First-principles data

Be$_2$C (#225) by vdW-DF2 => volume per atom 6.8 Å³ per atom [experiment: volume 6.77 Å³/atom (diffraction)]
CsOH (#36) by AM05 => volume per atom 18.5 Å³ per atom
MnSO4 (Cmcm) by DFT-PBEsol => volume per atom 12.0 Å³ per atom [experiment: volume 12.09 Å³/atom (diffraction)]
Cs2SnI6 (Fm-3m) by PBE+D3 => volume per atom 43.8 Å³ per atom [experiment: volume 43.67 Å³/atom (293 K, diffraction)]
ordered In$_{0.5}$Al$_{0.5}$P (#122) by r2SCAN+D3 => volume per atom 22.6 Å³ per atom
IrSb$_3$ (#204) by optB86b-vdW => volume per atom 25.5 Å³ per atom [experiment: volume 24.76 Å³/atom (diffraction)]
orthorhombic SiSe$_2$ (#72) by HSEsol => volume per atom 29.5 Å³ per atom [experiment: volume 28.25 Å³/atom (diffraction)]
Pb$_2$NbO$_8$Se$_2$Cl (#4) by vdW-DF-cx => volume per atom 16.3 Å³ per atom [experiment: volume 16.40 Å³/atom (293 K, diffraction)]